DFT results

NbWCN [Pmm2], -1.5% biaxial strain in the (010) plane by GGA-PBEsol → atomic volume 10 Å³ per atom
gadolinium cobalt boride GdCo3B2 [P6/mmm], uniaxially strained by +3% along [0001] by GGA-PBEsol → atomic volume 11 Å³ per atom [experiment: unstrained GdCo3B2 (P6/mmm): volume = 11.29 Å³/atom (diffraction)]
rock-salt HfN [Fm-3m] by MS2 → atomic volume 11 Å³ per atom [experiment: volume = 11.53 Å³/atom (diffraction)]
Ag2TaNbO6 [R3] by PET-MAD-S 1.6 (machine-learned potential) → atomic volume 12 Å³ per atom